DFT results

Ag2CdGeS4 (I-42m, tetragonal)
functional: PET-MAD-S 1.6 (machine-learned potential)
second-order elastic constant C44: 19.74 GPa
νH: 0.377
longitudinal sound speed in the polycrystalline material: 3.991 km s⁻¹
S-wave velocity of the polycrystalline material: 1.771 km s⁻¹
ΘD (elastic): 209.2 K

CuAu-ordered InGaSb2 (P-4m2)
functional: LAK
V/N: 34.1 Å3/atom

TiRhCu2 (I4/mmm, tetragonal)
functional: MACE-MPA-0 (machine-learned potential)
remark: without LO-TO splitting
highest optical phonon frequency at Γ: 260 1/cm

Ti2GaC (R3m)
functional: PET-OMAD-S (machine-learned potential)
V/N: 13.4 Å3/atom

Ca2TaO4 (I4/mmm, tetragonal)
functional: MACE-MPA-0 (machine-learned potential)
V/N: 13.8 Å3/atom

TiGa2 (Cmmm, orthorhombic)
functional: SevenNet-0 (machine-learned potential)
V/N: 15.9 Å3/atom

Fe2PdPtTe8 (C2/m, monoclinic), -1% (001) biaxial strain
functional: v2-sregTM
magnetic moment per atom: 0.16 μB/atom

CoB (P-6m2, hexagonal)
functional: PBEsol
DOS near EF (about ±0.2 eV): 0.410 states/eV per atom
Fermi-surface average of vF: 2.273 10⁵ m/s

NaGaCr2O8 (C2/m, monoclinic), +2.4% (100) biaxial strain
functional: r2SCAN0
theoretical electronic band gap: 4.51 eV

Li2CdSiS2Se2 (Pm, monoclinic)
functional: BEEF-vdW
ΔHf: -0.95 eV per atom

Ti3MoN4 (R-3m)
functional: GFN1-xTB (tight binding)
remark: without LO-TO splitting
highest optical phonon frequency at Γ: 438 1/cm

Co2Rh4Ni5 (P-1, triclinic)
functional: r²SCAN
DOS near EF (about ±0.4 eV): 1.091 states/eV per atom
spin polarization near EF: -40.66 %
highest spin moment of any atom: 2.084 μ_B

HfMnRhNi (P-42m, tetragonal)
functional: PBEsol
magnetic moment per atom: 1.01 μB/atom

ordered V2Al0.5Ga0.5 (Cmmm, orthorhombic)
functional: LAK
theoretical electronic band gap: 0.00 eV

Hf3NbO8 (Cmmm), +2% uniaxial strain along [001]
functional: PBEsol
strain energy: 2.727 meV/atom
uniaxial stress (+ tensile, − compressive): 4.357 GPa

SrMg5Se6 (C2/m, monoclinic)
functional: HSE06
ΔHf: -1.50 eV per atom

CaRh3Si2 (P6/mmm, hexagonal)
functional: MS1
theoretical electronic band gap: 0.00 eV

ScNiC2 (Amm2, orthorhombic)
functional: r²SCAN
theoretical electronic band gap: 0.00 eV

ScTiP2 (P4/mmm, tetragonal)
functional: HSE06
DOS near EF (about ±0.2 eV): 0.327 states/eV per atom
Fermi-surface average of vF: 7.144 10⁵ m/s

Sr2ZnF6 (I4/mmm, tetragonal)
functional: r²SCAN
lowest photon energy hν with α ≥ 10 μm⁻¹: 7.471 eV
reflectance at 589 nm: 4.353 %
refractive index at 589 nm: 1.527
k (589 nm): 0.000
refractive index at 193 nm: 1.724
k (193 nm): 0.003

C10H8N2 (P21/c, monoclinic)
functional: HSE06+D3
theoretical direct band gap: 4.223 eV

In2CuO4 (I4/mmm, tetragonal)
functional: N12
DOS near EF (about ±0.2 eV): 0.106 states/eV per atom

HfTa (Pm-3m, cubic), -1.5% (001) biaxial strain
functional: PET-OMAD-S (machine-learned potential)
strain energy: -0.629 meV/atom
direction-averaged in-plane stress σip (positive for tension): 0.218 GPa

Cu5AuSn2 (Amm2, orthorhombic), -0.75% (001) biaxial strain
functional: PBEsol
theoretical electronic band gap: 0.00 eV

Ni3Pd (I4/mmm, tetragonal), ISPIN = 1
functional: r²SCAN
DOS near EF (about ±0.4 eV): 2.175 states/eV per atom

LaCuOS (P4/nmm, tetragonal)
functional: rev-vdW-DF2
V/N: 17.0 Å3/atom
lab value: volume = 17.00 Å³/atom (diffraction)

ordered Mg2Cd0.5Hg0.5SnSe4 (Pm, monoclinic)
functional: HSE06
theoretical direct band gap: 2.026 eV

MgC2 (C2/m, monoclinic)
functional: HSE06+BSE
binding energy of the lowest zero-momentum exciton: 0.871 eV
energy of the lowest optically active exciton: 4.303 eV
real part of the complex refractive index at 589 nm with excitonic effects: 2.241

ordered TaW0.25Mo0.75 (Fmmm, orthorhombic)
functional: MACE-MPA-0 (machine-learned potential)
S-wave velocity of the polycrystalline material: 2.350 km s⁻¹
ΘD (elastic): 307.0 K

ordered SbAsSe1.5Te1.5 (R3m, rhombohedral)
functional: MACE-MPA-0+D3(BJ) (machine-learned potential)
V/N: 26.8 Å3/atom

orthorhombic YAlO3, (001)-plane biaxial strain: +1%, cell clamped out of plane
functional: PET-MAD-S 1.6 (machine-learned potential)
strain energy: 2.838 meV/atom
direction-averaged in-plane stress σip (positive for tension): 4.368 GPa

GeSi10C5 (P3m1, trigonal), under 16 GPa
functional: LAK
DOS near EF (about ±0.4 eV): 0.218 states/eV per atom